* Nb₄B₂PtSe (space group P-6m2, #187): DFT (r2SCAN) volume 15.0 Å³/atom
* SnGeSi₆ (space group P1, #1): GFN1-xTB (tight binding) volume 23.3 Å³/atom
* Ca₄As₂HBr (space group R3m, #160), R3m site ordering, fraction of unlike pairs = 30%: DFT (r2SCAN) volume 26.1 Å³/atom
* C₆H₁₀N₄O (space group P-1, #2), P = 1 GPa: SevenNet-l3i5+D3(BJ) (machine-learned potential) volume 8.7 Å³/atom; vs lab value: C6H10N4O (P-1) at ambient pressure: volume = 10.34 Å³/atom (123 K, diffraction)
* Al₂CoIr₂FeNb₂ (space group P-4m2, #115): DFT-PBEsol volume 14.0 Å³/atom
* Ru₈Cr (space group I4/mmm, #139): DFT-PBEsol volume 13.2 Å³/atom
* Ir₂Ta₃Zr₃ (space group Pmm2, #25): DFT-PBEsol volume 17.8 Å³/atom
* CrLiSe₂ (space group P-3m1, #164): TPSS volume 18.1 Å³/atom
* TlAlAu₂Ti₂ (space group P-4m2, #115): hybrid DFT (HSE06) volume 19.8 Å³/atom
* Zn₅Cd₃S₄Se₄ (space group P3m1, #156), P = 2 GPa: PET-OMAD-S (machine-learned potential) volume 22.1 Å³/atom
* AlIrLu (space group P-62m, #189): DFT-PBEsol volume 18.0 Å³/atom
* Zr3PtGa5 (space group P-62m): DFT-PBEsol volume 17.1 Å³/atom